Comparing methods with experiment: lattice constant a

V2GeC MAX phase. Calculations give 2.992 Å with HSE06, 2.968 Å with PBEsol and 2.949 Å with LDA. In the lab it is 3 Å (MAX phase) and 3.003 Å (powder, X-ray diffraction).

cubic Laves phase CaPd2. Calculations give 7.68 Å with r2SCAN, 7.741 Å with PBE and 7.607 Å with PBEsol. Measurements give 7.665 Å (powder) and 7.652 Å (C15).

KI (Fm-3m). Calculations give 7.147 Å with HSE06, 7.147 Å with PBE0 and 7.182 Å with PBE. Measurements give 7.07 Å (rock-salt, 298 K) and 7.05 Å (298 K).

CuSbF6 (R-3). Calculations give 5.66 Å with PBEsol, 5.116 Å with r2SCAN+D3(BJ) and 5.292 Å with r2SCAN. Experiment gives 5.304 Å (single crystal, single-crystal XRD).

CaNi2Zn3 (P6/mmm). Calculations give 8.913 Å with r2SCAN and 9.035 Å with PBE. Experiment gives 8.981 Å (single crystal, 298 K, single-crystal X-ray diffraction).

SrPdSi3 (I4mm). Calculations give 4.312 Å with r2SCAN and 4.286 Å with PBEsol. Measurements give 4.296 Å (X-ray powder diffraction).

defect chalcopyrite CdGa2Se4 (I-4). Calculations give 5.728 Å with PBEsol, 5.869 Å with PBE and 5.814 Å with r2SCAN. Experiment gives 5.743 Å (defect chalcopyrite, 298 K), 5.744 Å (thiogallate type) and 5.73 Å (defect chalcopyrite, 298 K).

CsCu3O2 (P-3m1). Calculations give 5.102 Å with r2SCAN, 5.288 Å with HSE06 and 5.213 Å with PBE. In the lab it is 5.25 Å (diffraction).

YTeH (P-6m2). Calculations give 4.007 Å with r2SCAN. Experiment gives 4.01 Å.

Sr4Bi3 (I-43d). Calculations give 10.04 Å with PBEsol, 9.908 Å with LDA and 10.22 Å with PBE. Experiment gives 10.101 Å (diffraction).

Na2CO3 (P63/mmc). Calculations give 5.273 Å with PBE, 5.218 Å with HSE06 and 5.217 Å with r2SCAN. Measurements give 5.22 Å (α, Na2SO4(I) type, high-temperature hexagonal phase).

paraelectric LiNbO3. Calculations give 5.222 Å with PBE, 5.183 Å with PBEsol and 5.185 Å with r2SCAN. Measurements give 5.138 Å (diffraction).